Calculated properties

Compound  Space group  System  Functional  Remark  Result  expt.
Cs2OsO4  I-42m  -  GGA-PBEsol  -  single-crystal elastic constant C44 1.82 GPa; ω_max(Γ) of the simulation cell 876.5 cm^-1; VRH Poisson's ratio 0.410; polycrystalline longitudinal sound velocity 2.058 km s⁻¹; transverse sound velocity vt of the polycrystalline aggregate 0.804 km s⁻¹; ΘD (elastic) 89.53 K  -
cubic IrSbTe  No. 198  (001) face, 12.8 Å film  HSE  -  surface energy γ 1.13 J m⁻²  -
ZnHg3Ge2Te8  C2  -  GGA-PBEsol  -  enthalpy of mixing ΔH_mix from the I-4 end members Hg₂GeTe₄ and Zn₂GeTe₄ 8.540 meV atom⁻¹  -
AuBi  -  film, in (110) orientation,, about 10 Å thick, with Pd for the outermost Au  GGA-PBEsol  -  ⟨dNN⟩ 2.775 Å; height difference Δz between the highest and lowest atoms 7.837 Å; shortest interatomic distance between a substituted site and the remainder of the film 2.700 Å  -
orthorhombic strontium selenite  No. 62  substitutional Fe on the Se site, 1 in 8  r²SCAN  -  total spin moment ms of the cell 4 μB; maximum local spin moment 2.899 μB  -
triclinic Li₃Hg₂In₃SeS₇  No. 1  -  GGA-PBEsol  -  polycrystalline longitudinal sound velocity 3.662 km s⁻¹; transverse sound velocity vt of the polycrystalline aggregate 1.809 km s⁻¹; ΘD (elastic) 211.0 K  -
Hg4Mg8TeS7Se4  P3m1  -  r²SCAN  doubtful: it includes the strain energy of another functional's geometry  ΔEf -1.09 eV per atom  -
monoclinic Mg₂Si₃O₈  No. 12  (110) face, 9.4 Å film  HISS  doubtful: it includes the strain energy of another functional's geometry  surface energy γ 1.39 J m⁻²  -
orthorhombic HfZrBi  No. 62  (100) face, 11.2 Å film  BLYP  -  calculated band gap 0.00 eV  -
orthorhombic Zr₂N₂O  No. 71  substitutional vanadium on the Zr site, under +3% of biaxial strain in the (100) plane (on the ordered crystal's own axes), 25% V  GGA-PBEsol  -  calculated largest Eg near the Fermi energy 0.653 eV; calculated HOMO-LUMO gap 0.210 eV  -
cubic copper(I) hexafluoroantimonate  No. 225  substitutional Bi on the Sb site, 1 in 4  HSE  -  density of states within about 0.4 eV of the Fermi energy 0.112 states/eV per atom; spin polarization P close to the Fermi level -99.78 %; total spin moment ms of the cell 2 μB; maximum local spin moment 0.640 μB  -
orthorhombic Ti₂NbN₃  No. 71  substitutional W on the Ti site, under -2% of biaxial strain in the (010) plane, 25% W  GGA-PBEsol  -  density of states within about 0.4 eV of the Fermi energy 0.379 states/eV per atom  -
trigonal Rb₂AgCoCl₆  No. 164  (10-10) face, 11.8 Å film  GGA-PBEsol  -  calculated band gap 0.80 eV  -
WC-type zirconium monotelluride  -  substitutional Mn on the Zr site, 1 in 18  HSE12  -  total spin moment ms of the cell 4.248 μB; maximum local spin moment 4.557 μB  -
monoclinic ordered Zr₀.₇₅Ti₁.₂₅Si  No. 6  -  r²SCAN  -  density 5.091 g/cm3; ⟨dNN⟩ 2.632 Å; lattice constant a 6.337 Å; unit-cell edge length b 5.072 Å; length of lattice vector c 6.346 Å; lattice parameter β (conventional cell) 90.72 degrees  -
SrCa2LaIr  P4/mmm  -  HSE  -  ΔEf -0.30 eV per atom  -
cubic SrPb₃  No. 221  -  PET-OMAD-S (machine-learned potential)  -  mean atomic volume 30.2 Å^3/atom  SrPb3 (P4/mmm): volume = 30.84 Å³/atom (diffraction)
B20 PtAl  P213  Bi substituting for Pt, 1 in 16  GGA-PBEsol  -  density of states within about 0.4 eV of the Fermi energy 0.239 states/eV per atom  -
monoclinic Rh₃Co₃Al₂  No. 6  -  PBEsol+DMFT  -  largest long-lived d-shell local moment in the paramagnetic state 1.439 μB; largest instantaneous d-electron local moment 1.849 μB; effective mass enhancement 3.544  -
chalcopyrite cadmium germanium arsenide  -  substitutional Be on the Cd site, 1 in 8  HSE12s  -  calculated largest Eg near the Fermi energy 0.734 eV; calculated HOMO-LUMO gap 0.734 eV  undoped CdGeAs2 (I-42d): band gap = 0.53 eV
monoclinic MgPb₄Se₅  No. 12  (100) face, 18.3 Å film  HSE  -  ionization potential (IP) 4.67 eV  -
tetragonal Zr₂Pt₂AlBi  No. 122  (110) face, 8.9 Å film  GGA-PBEsol  -  vacuum work function 3.96 eV  -
trigonal TaWN₂  No. 156  substitutional Se on the N site (next to 4 W), 25% Se  r²SCAN  -  lattice constant a 3.090 Å; length of lattice vector c 13.45 Å; doped-site bond distance d_avg, averaged over the 4 nearest neighbours 2.506 Å; change in average atomic volume 12.41 %  -
monoclinic SrV₃O₈  No. 12  -  PBEsol+DMFT  -  largest long-lived d-shell local moment in the paramagnetic state 0.940 μB; largest instantaneous d-electron local moment 1.530 μB  -